DFT results

When La2Ru2GeSi (P4mm, #99) is calculated with r2SCAN, the density of states within about 0.2 eV of the Fermi level is 0.738 states/eV per atom. We ran LDA on P (P2/m) (+1% uniaxial strain along [010], other dimensions held) and found that its density of states within about 0.2 eV of the Fermi level is 0.036 states/eV per atom. We ran AM05 on AgCuZnGeTe4 (I-4) and found that its density of states within about 0.2 eV of the Fermi level is 0.111 states/eV per atom. We ran TM on MgRh3B (Amm2, #38) and found that its density of states within about 0.2 eV of the Fermi level is 0.704 states/eV per atom. When LaRh2Zn4 (I4/mmm, #139) (cell parameters taken from LaRh2Cu4) is calculated with r2SCAN, the density of states within about 0.2 eV of the Fermi level is 0.513 states/eV per atom. When TaPtCu4 (F-43m, #216) is calculated with LDA, the density of states within about 0.2 eV of the Fermi level is 0.532 states/eV per atom. We ran r2SCAN on Ti2AuAg3 (P4mm, #99) and found that its density of states within about 0.2 eV of the Fermi level is 0.465 states/eV per atom, its spin polarisation near the Fermi level is 35.68 % and its largest spin moment on one atom is 0.633 μB. We ran r2SCAN+SOC on TaS2 (R-3m) (-2.4% uniaxial strain along [1-100]) and found that its density of states within about 0.2 eV of the Fermi level is 0.486 states/eV per atom and its mean Fermi velocity is 5.419 10⁵ m/s. When ReB3 (R-3m, #166) is calculated with LDA, the density of states within about 0.2 eV of the Fermi level is 0.323 states/eV per atom. We ran PBEsol+SOC on Ir2CoNi (C2/m) (+1.5% uniaxial strain along [100]) and found that its density of states within about 0.2 eV of the Fermi level is 1.385 states/eV per atom, its largest spin moment on one atom is 1.618 μB and its largest orbital moment on one atom, in size is 0.086 μB. We ran WC on HfPtSi (Imm2, #44) and found that its density of states within about 0.2 eV of the Fermi level is 0.521 states/eV per atom. We ran r2SCAN on Mg3AlN3 (P4/mmm) and found that its density of states within about 0.2 eV of the Fermi level is 0.355 states/eV per atom. When HfTiCu (I4mm, #107) is calculated with r2SCAN, the density of states within about 0.2 eV of the Fermi level is 0.514 states/eV per atom and the mean Fermi velocity is 3.470 10⁵ m/s. We ran OFR2 on In2Ga2Sb3As (P3m1) and found that its density of states within about 0.2 eV of the Fermi level is 0.068 states/eV per atom. We ran HSE06 on SrAuIn2Ge (I4mm) (+1% uniaxial strain along [110], other dimensions held) and found that its density of states within about 0.2 eV of the Fermi level is 0.221 states/eV per atom, its energy relative to the unstrained cell is 0.704 meV/atom and its uniaxial stress, positive in tension is 0.913 GPa. When PtAgCu2 (Cmmm, #65) is calculated with r2SCAN, the density of states within about 0.2 eV of the Fermi level is 0.282 states/eV per atom, the mean Fermi velocity is 7.981 10⁵ m/s, the Drude plasma energy (mean over directions) is 6.432 eV and the resistivity times mean free path, ρλ (mean over directions) is 10.91 10⁻¹⁶ Ω m². When Zn3STe2 (P-3m1, #164) is calculated with MS-B86bl, the density of states within about 0.2 eV of the Fermi level is 0.333 states/eV per atom. When Sc2MoB6 (P6/mmm, #191) is calculated with OFR2, the density of states within about 0.2 eV of the Fermi level is 0.156 states/eV per atom. When ZrNi5 (Cmmm, #65) (uniaxial strain ∥ [010]: +1.6%) is calculated with PBEsol, the density of states within about 0.2 eV of the Fermi level is 1.029 states/eV per atom, the energy relative to the unstrained cell is 1.371 meV/atom and the uniaxial stress, positive in tension is 2.113 GPa. We ran WC on HfAuCuZn (F-43m, #216) and found that its density of states within about 0.2 eV of the Fermi level is 0.348 states/eV per atom, its mean Fermi velocity is 5.964 10⁵ m/s and its elastic constant C12 is 156.2 GPa. When V6Pd2CuAu (Amm2, #38) (uniaxial strain ∥ [001]: -3%) is calculated with r2SCAN+SOC, the density of states within about 0.2 eV of the Fermi level is 0.801 states/eV per atom, the energy relative to the unstrained cell is 3.412 meV/atom and the uniaxial stress, positive in tension is -2.941 GPa. When TiMo2CN2 (P3m1) is calculated with mBEEF (remark: doubtful: the cells may be in different spin or electronic states, so their differences needn't come from the stated change), the density of states within about 0.2 eV of the Fermi level is 0.251 states/eV per atom. We ran LDA on Ru5Ge (P2/m) and found that its density of states within about 0.2 eV of the Fermi level is 1.087 states/eV per atom. We ran HISS+SOC on LaScSe2 (P4/mmm, #123) and found that its density of states within about 0.2 eV of the Fermi level is 0.561 states/eV per atom and its mean Fermi velocity is 6.736 10⁵ m/s. We ran PBEsol on C54 TiGe2 (uniaxial strain ∥ [001]: -1%) and found that its density of states within about 0.2 eV of the Fermi level is 0.348 states/eV per atom, its energy relative to the unstrained cell is 1.294 meV/atom and its uniaxial stress, positive in tension is -2.954 GPa. When Ta (Im-3m) (+1.2% uniaxial strain along [111]) is calculated with MS-PBEl, the density of states within about 0.2 eV of the Fermi level is 1.335 states/eV per atom, the mean Fermi velocity is 6.058 10⁵ m/s, the Drude plasma energy (mean over directions) is 9.119 eV, the Drude plasma energy (in the basal plane) is 9.126 eV, the Drude plasma energy (along c) is 9.107 eV and the resistivity times mean free path, ρλ (mean over directions) is 4.129 10⁻¹⁶ Ω m². In experiments on unstrained Ta (Im-3m), the plasma energy is 6.2 eV and the plasma energy is 7.2 eV (295 K, Drude fit). We ran BEEF-vdW on Nb2Ta2GeSi (P4mm, #99) and found that its density of states within about 0.2 eV of the Fermi level is 0.555 states/eV per atom. When AgSnF6 (P-1) is calculated with PBEsol+D3(BJ), the density of states within about 0.2 eV of the Fermi level is 0.647 states/eV per atom. When LaHf2In3 (P4/mmm, #123) is calculated with LDA, the density of states within about 0.2 eV of the Fermi level is 0.841 states/eV per atom. When YZr2N3 (I4/mmm, #139) ((001) biaxial strain, ε∥ = +1%, ε⊥ = 0) is calculated with MS-B86bl, the density of states within about 0.2 eV of the Fermi level is 0.272 states/eV per atom, the energy relative to the unstrained cell is 4.083 meV/atom and the mean in-plane stress, positive in tension is 5.186 GPa. We ran HSE12s on Ta2V2CN (Imm2) and found that its density of states within about 0.2 eV of the Fermi level is 0.545 states/eV per atom. When PtMn (Pm-3m, #221) is calculated with PBEsol (remark: not the ground state), the density of states within about 0.2 eV of the Fermi level is 0.612 states/eV per atom, the mean Fermi velocity is 5.629 10⁵ m/s, the spin polarisation near the Fermi level is -40.70 % and the largest spin moment on one atom is 3.840 μB. Experiment gives PtMn (P4/mmm) an ordered moment of 4.3 μB (for Mn, neutron diffraction).